Calculated properties

When Ba2Pb (Pnma) is measured, the formation enthalpy is -201 kJ/mol. When orthorhombic intermetallic Ba2Pb (Pnma, orthorhombic) is calculated with revPBE+D3(BJ) (remark: doubtful: it includes the strain energy of another functional's geometry), the formation energy is -0.55 eV per atom.
When orthorhombic intermetallic AuCuSn8 (C222, orthorhombic) (+1.6% uniaxial strain along [010]) is calculated with PBEsol, the theoretical band gap is 0.00 eV.
We ran PBE on hexagonal Pd6Si2Ge (P-6, hexagonal) and found that its density of states within about 0.2 eV of the Fermi level is 0.211 states/eV per atom.
When rhombohedral MgCdS2 (magnesium cadmium sulfide) (R-3m, rhombohedral) is calculated with GW (G₀W₀@PBE), the theoretical smallest direct gap is 2.606 eV.
We ran PET-OMat-S (machine-learned potential) on alpha-NiS (P63/mmc, hexagonal) (+1.5% uniaxial strain along [1-100]) and found that its energy relative to the unstrained cell is 0.625 meV/atom and its uniaxial stress, positive in tension is 1.095 GPa.
We ran r2SCAN on rhombohedral InSb3S6 (R3m, rhombohedral) and found that its electron effective mass is 0.23 electron masses.
We ran PBEsol on rhombohedral Sc3InAlN5 (scandium indium aluminum nitride) (R3m, rhombohedral) (+3.6% biaxial strain in the (0001) plane) and found that its theoretical band gap is 0.77 eV.
When rhombohedral LuIn2GaO6 (lutetium indium gallium oxide) (R3, rhombohedral) is calculated with MACE-MPA-0 (machine-learned potential) (remark: without LO-TO splitting), the highest zone-center phonon is 590 cm⁻¹.
In experiments on unstrained GeO2 (P42/mnm), the static permittivity is 14.5 (single crystal, in the basal plane, infrared reflectance). We ran PBEsol on cristobalite-type GeO2 (P41212, tetragonal) (-0.5% uniaxial strain along [110]) and found that its static dielectric constant is 5.7.
We ran MACE-MPA-0 (machine-learned potential) on tetragonal Sr2HfTiO6 (strontium hafnium titanium oxide) (I4/m, tetragonal) and found that its lowest optical phonon at the zone centre (negative if imaginary) is -39.68 cm⁻¹.
When trigonal intermetallic Fe2Co5Ni3 (P3m1, trigonal) is calculated with EAM (force field), the shear modulus (Hill average) is 59.60 GPa, the Young's modulus (Hill average) is 159.7 GPa, the elastic constant C11 is 254.7 GPa, the elastic constant C12 is 156.4 GPa, the elastic constant C13 is 93.91 GPa and the elastic constant C33 is 301.6 GPa.
We ran MACE-MPA-0 (machine-learned potential) on monoclinic In2Ga3AlN6 (indium gallium aluminum nitride) (Cm, monoclinic) (+1.5% biaxial strain in the (100) plane) and found that its volume is 13.1 Å³ per atom.
When rhombohedral Li2TaNbO6 (lithium tantalum niobium oxide) (R-3, rhombohedral) (+1% biaxial strain in the (0001) plane) is calculated with PBEsol, the lattice constant a is 5.218 Å, the lattice constant c is 13.63 Å, the density is 5.949 g/cm³, the mean distance to the nearest neighbour is 1.991 Å, the shortest distance from Li to its first shell of neighbours is 2.020 Å and the longest distance from Li to its first shell of neighbours is 2.020 Å.
When a 2D slab of BiI3 (bismuth iodide) is calculated with SCAN, the ionization energy is 6.86 eV.
We ran PBE on FeGa2Te4 (P-42m) (+1% biaxial strain in the (001) plane) and found that its strain normal to the (001) plane is -0.997 %.
When CsCl-type TaMo is calculated with PBE, the formation energy is -0.19 eV per atom.
When YSc4N5 (I4/m) is calculated with r²SCAN+D3(BJ)-ATM, the formation energy is -2.17 eV per atom.
We ran r2SCAN on RbTa2O5 (Cmmm) and found that its volume is 12.7 Å³ per atom.
We ran B3LYP on hexagonal Ca5As3H (P63/mcm, hexagonal) (+2% biaxial strain in the (0001) plane) and found that its theoretical smallest direct gap is 1.514 eV.
Measurements on CoCr2O4 (Fd-3m) find a saturation moment per atom of 0.0257 μB (spinel, 4 K). When spinel CoCr2O4 (Fd-3m, cubic) is calculated with PBE+U, the magnetic moment is 1.29 μB per atom.
When hexagonal ScCo4Si (scandium cobalt silicide) (P-6m2, hexagonal) (-2.4% biaxial strain in the (0001) plane) is calculated with PBE, the volume is 12.7 Å³ per atom.
We ran PBE+D3(BJ) on ZrMoS4 (P-6m2) (-0.8% uniaxial strain along [0001]) and found that its energy relative to the unstrained cell is 0.314 meV/atom and its uniaxial stress, positive in tension is -0.485 GPa.
We ran SevenNet-l3i5 (machine-learned potential) on GaBAs2 (R3m) and found that its lowest optical phonon at the zone centre (negative if imaginary) is 79.53 cm⁻¹.
When hexagonal CsBa2PI2 (P-6m2, hexagonal) (+2.25% shear strain between [0001] and [11-20]) is calculated with MACE-MPA-0 (machine-learned potential) (remark: without LO-TO splitting), the highest zone-center phonon is 203 cm⁻¹.